Calculated properties

Q: What does HSE06 give for ordered Mg₀.₂₅Hg₀.₅Zn₀.₂₅S (R3m)?
A: The theoretical band gap is 1.56 eV.

Q: What does r2SCAN give for Sn₃PbO₈ (Pm)?
A: The volume is 12.1 Å³ per atom.

Q: What does PBEsol give for BaO₂ (Cmcm)?
A: The volume is 19.9 Å³ per atom.
Experimentally, BaO2 (I4/mmm) has a volume of 16.33 Å³/atom (diffraction).

Task: estimate the HSE06 result for ordered Hf₀.₅Zr₀.₅ScGa₂Sb₂ (I4mm).
Answer: formation energy -0.51 eV per atom